Formula, Space group, Case, Method, Result, experiment
SrLaGaO4, I4mm, +0.5% biaxial strain in the (110) plane, DFT (PBEsol), lattice constant a 3.843 Å; lattice constant c 12.55 Å; density 6.455 g/cm³; mean distance to the nearest neighbour 2.110 Å; shortest distance from O to its first shell of neighbours 1.928 Å; longest distance from O to its first shell of neighbours 2.414 Å, "unstrained SrLaGaO4 (K2NiF4 type, I4/mmm): density 6.388 g/cm³"
WTiO4, Cmmm, -2% biaxial strain in the (010) plane, DFT (PBE), lattice constant a 6.551 Å; lattice constant b 6.982 Å; lattice constant c 2.818 Å; density 7.620 g/cm³; mean distance to the nearest neighbour 1.968 Å; shortest distance from W to its first shell of neighbours 1.938 Å, -
Ru-Co-Ni-Al compound Ru4CoNiAl6, Cmmm, under biaxial strain of -1% in the (001) plane, DFT (PBEsol), lattice constant a 4.074 Å; lattice constant b 12.23 Å; lattice constant c 6.043 Å; density 7.541 g/cm³; mean distance to the nearest neighbour 2.509 Å; shortest distance from Ni to its first shell of neighbours 2.537 Å, -
ordered Sn0.2Si0.8C, Imm2, at a pressure of 4 GPa, DFT (PBEsol), lattice constant a 3.146 Å; lattice constant b 15.81 Å; lattice constant c 4.458 Å; density 4.361 g/cm³; mean distance to the nearest neighbour 1.894 Å, -
NaLi2Sc3N3Cl3, Cm, under biaxial strain of +1.2% in the (010) plane, DFT (PBEsol), lattice constant a 5.826 Å; lattice constant b 9.924 Å; lattice constant c 6.502 Å; density 2.963 g/cm³; mean distance to the nearest neighbour 2.286 Å; shortest distance from Li to its first shell of neighbours 2.218 Å, -
Ba2Bi2O2Se3, C2/m, [010] axis strained uniaxially by -1.5%, DFT (PBEsol), lattice constant a 14.03 Å; lattice constant b 4.107 Å; lattice constant c 9.781 Å; density 6.833 g/cm³; mean distance to the nearest neighbour 2.484 Å; shortest distance from Ba to its first shell of neighbours 2.588 Å, -
SrCdOTe, Cmcm, -, rev-vdW-DF2, lattice constant a 4.244 Å; lattice constant b 14.55 Å; lattice constant c 6.295 Å; density 5.873 g/cm³; mean distance to the nearest neighbour 2.500 Å, -
ordered PdTe0.5Se1.5, P21, under biaxial strain of -2.25% in the (010) plane, DFT (PBEsol), lattice constant a 6.126 Å; lattice constant b 6.445 Å; lattice constant c 6.138 Å; density 7.915 g/cm³; mean distance to the nearest neighbour 2.541 Å; shortest distance from Pd to its first shell of neighbours 2.500 Å, -
nickel copper nitride (Ni2Cu2N), P4/mmm, -, DFT (PBEsol), lattice constant a 3.770 Å; lattice constant c 3.641 Å; density 8.293 g/cm³; mean distance to the nearest neighbour 2.006 Å; shortest distance from Ni to its first shell of neighbours 1.821 Å; longest distance from Ni to its first shell of neighbours 2.666 Å, -
ordered In0.5Ga0.5AlO3, Cm, -, DFT (PBE), lattice constant a 12.49 Å; lattice constant b 3.095 Å; lattice constant c 5.947 Å; density 4.963 g/cm³; mean distance to the nearest neighbour 1.866 Å; β of the conventional cell 103.2 °, -
PbCdGeTe4, I-4, -, DFT (PBEsol), lattice constant a 7.162 Å; lattice constant c 9.783 Å; density 5.973 g/cm³; mean distance to the nearest neighbour 2.712 Å, -
orthorhombic Ta3N5, -, -, DFT (PBEsol), lattice constant a 3.884 Å; lattice constant b 10.22 Å; lattice constant c 10.24 Å; density 10.01 g/cm³; mean distance to the nearest neighbour 1.996 Å; shortest distance from N to its first shell of neighbours 1.951 Å, "a = 3.893, b = 10.264, c = 10.264 Å (diffraction, on the paper's own axes), density 9.85 g/cm³"
Co2Ni2GeSi3, Pm, -1% uniaxial strain along [001], DFT (PBEsol), lattice constant a 5.210 Å; lattice constant b 3.187 Å; lattice constant c 5.730 Å; density 6.846 g/cm³; mean distance to the nearest neighbour 2.267 Å; shortest distance from Si to its first shell of neighbours 2.238 Å, -
Pd4GeTi, P-6m2, at a pressure of 3 GPa, DFT (PBEsol), lattice constant a 4.322 Å; lattice constant c 5.392 Å; density 10.40 g/cm³; mean distance to the nearest neighbour 2.546 Å; shortest distance from Ti to its first shell of neighbours 2.495 Å; longest distance from Ti to its first shell of neighbours 2.825 Å, -
Cd5HgS5Se, P3m1, at 0.5 GPa, DFT (r2SCAN), lattice constant a 4.187 Å; lattice constant c 20.43 Å; density 5.364 g/cm³; mean distance to the nearest neighbour 2.551 Å, -
SnTiC2, R-3m, -3.6% biaxial strain in the (0001) plane, DFT (PBEsol), lattice constant a 3.096 Å; lattice constant c 15.90 Å; density 7.195 g/cm³; mean distance to the nearest neighbour 2.201 Å; shortest distance from C to its first shell of neighbours 2.176 Å; longest distance from C to its first shell of neighbours 2.276 Å, -
sodium manganese arsenide (NaMnAs), P4/nmm, -, DFT (PBEsol), lattice constant a 4.029 Å; lattice constant c 7.032 Å; density 4.447 g/cm³; mean distance to the nearest neighbour 2.665 Å, "a = 4.206, c = 7.077 Å (neutron powder diffraction), density 4.09 g/cm³ (Cu2Sb type, measured density)"
ordered In0.25Ga0.5Al0.25P, Cm, under biaxial strain of -2% in the (010) plane, DFT (PBE), lattice constant a 12.90 Å; lattice constant b 4.016 Å; lattice constant c 6.752 Å; density 3.905 g/cm³; mean distance to the nearest neighbour 2.369 Å; shortest distance from P to its first shell of neighbours 2.330 Å, -
Ti-Fe-Co compound TiFe2Co, Amm2, -, DFT (PBE), lattice constant a 8.475 Å; lattice constant b 4.988 Å; lattice constant c 9.278 Å, -
Au-Ag-Sn compound Au3Ag3Sn2, Pmm2, [010] axis strained uniaxially by -1.6%, DFT (PBEsol), lattice constant a 3.049 Å; lattice constant b 9.247 Å; lattice constant c 5.342 Å; density 12.70 g/cm³; mean distance to the nearest neighbour 2.866 Å; shortest distance from Ag to its first shell of neighbours 2.822 Å, -
calcium manganese oxide (Ca3Mn2O6), R-3c, -, PBE+U, lattice constant a 9.233 Å; lattice constant c 10.84 Å, -
Ta2O5, Pmm2, +0.8% biaxial strain in the (001) plane, DFT (LDA), lattice constant a 3.844 Å; lattice constant b 7.301 Å; lattice constant c 6.129 Å; density 8.532 g/cm³; mean distance to the nearest neighbour 1.931 Å; shortest distance from Ta to its first shell of neighbours 1.914 Å, unstrained Ta2O5 (β (orthorhombic)): density 8.18 g/cm³ (296 K)
PdAu, R-3m, +0.5% biaxial strain in the (0001) plane, DFT (PBEsol), lattice constant a 2.832 Å; lattice constant c 13.66 Å; density 15.94 g/cm³; mean distance to the nearest neighbour 2.802 Å; shortest distance from Au to its first shell of neighbours 2.802 Å; longest distance from Au to its first shell of neighbours 2.832 Å, -
WC-type NbN, P-6m2, at a pressure of 9 GPa, DFT (PBEsol), lattice constant a 2.903 Å; lattice constant c 2.831 Å; density 8.594 g/cm³; mean distance to the nearest neighbour 2.194 Å; shortest distance from N to its first shell of neighbours 2.194 Å; longest distance from N to its first shell of neighbours 2.194 Å, "NbN (WC type, P-6m2) at ambient pressure: a = 2.95, c = 2.772 Å (N-deficient, NbN0.80-NbN0.90); NbN (hexagonal) at ambient pressure: density 8.43 g/cm³"